LaCoPb (P4/nmm) was studied in TM (remark: doubtful), where its formation energy equals -0.27 eV per atom.
Within TPSS, AlCo3Rh3Ta (#38) ([001], [010] shear strain component = +0.75%) is found to have a density of states within about 0.2 eV of the Fermi level of 0.872 states/eV per atom.
tin ditelluride (#227) was studied in DFT (PBEsol), where its density of states within about 0.4 eV of the Fermi level equals 0.678 states/eV per atom, its shear modulus (Hill average) equals 8.68 GPa, its Young's modulus (Hill average) equals 23.77 GPa, its elastic constant C11 equals 41.36 GPa, its elastic constant C12 equals 24.79 GPa and its elastic constant C44 equals 8.95 GPa.
Nb7V (#123) was studied in HSE12, where its volume equals 17.3 Å³ per atom.
Within rev-vdW-DF2, BGaP2 (#39) is found to have a formation energy of 0.09 eV per atom.
Chevrel-phase Mo3Te4 (-1% uniaxial strain parallel to [0001]) was studied in hybrid DFT (HSE06), where its calculated band gap equals 0.00 eV. Measurements on unstrained Mo3Te4 (hR15, R-3) find a band gap of 0 eV (a metal, no gap).
Within SevenNet-l3i5 (machine-learned potential), BPd2 (#58) is found to have a volume of 13.0 Å³ per atom. Experimentally, it has a volume of 12.47 Å³/atom (diffraction).
Hf2Ni2Au (P4/mbm) (-3% biaxial strain in the (100) plane) was studied in DFT (PBEsol), where its volume equals 15.1 Å³ per atom.
Be4MgTe5 (#119) (cell parameters taken from Be4CdTe5) was studied in hybrid DFT (HSE06), where its calculated band gap equals 2.74 eV.
Ag3Pt6Ru (#156) was studied in TM, where its density of states within about 0.2 eV of the Fermi level equals 0.966 states/eV per atom.
hexagonal tungsten carbide (#187) was studied in rSCAN, where its calculated band gap equals 0.00 eV. Experiment gives WC (P-6m2) a band gap of 0 eV (a metal, no gap).
Within DFT (PBEsol), NbRu3 (I4/mmm) is found to have a volume of 14.3 Å³ per atom.
Within DFT (PBEsol), AuInSb4Sn4 (#3) (at 1.5 GPa) is found to have a lattice constant a of 6.548 Å, a lattice constant b of 6.472 Å, a lattice constant c of 6.580 Å, a density of 8.193 g/cm³, a mean distance to the nearest neighbour of 2.904 Å and a shortest distance from Au to its first shell of neighbours of 2.864 Å.
Within DFT (r2SCAN), CrNaTe2 (#166) (cell parameters taken from AgCrTe2) is found to have a net magnetic moment of 0.75 μB per atom. Experimentally, unstrained CrNaTe2 (P-3m1) has a saturation moment per atom of 0.65 μB (single crystal, in a saturating field, 2 K, SQUID magnetometry).
Al4N5Sc (#71) (-1.2% equibiaxial strain in (001)) was studied in LAK, where its volume equals 8.8 Å³ per atom.
Within optB88-vdW, LuS2Sc5Se3Si (#8) is found to have a density of states within about 0.4 eV of the Fermi level of 0.465 states/eV per atom.